Computed values

Compound	Space group	Case	Method	Volume [Å³ per atom]	lab value
tetragonal TaK2F4Cl2	P4/mmm	-	MACE-MPA-0 (machine-learned potential)	22	-
trigonal Zn3SeTe2	P3m1	-	PBEsol+D3	26	-
trigonal In6N5P	P3m1	-0.8% isotropic strain within the (0001) plane	GFN1-xTB (tight binding)	19	-
rutile titanium dioxide	P4_2/mnm	-	DFT (PBE)	11	volume = 10.41 Å³/atom (diffraction)
zincblende magnesium sulfide	-	-	DFT-LDA	22	MgS (Fm-3m): volume = 17.61 Å³/atom (diffraction)
rhombohedral SnBi2SrO6	R32	-	DFT (PBE)	17	-
monoclinic Hf2SiGe	C2/m	-	optB88-vdW	19	-
monoclinic Ti2MgP2Cl2	Cm	-	DFT (PBE)	20	-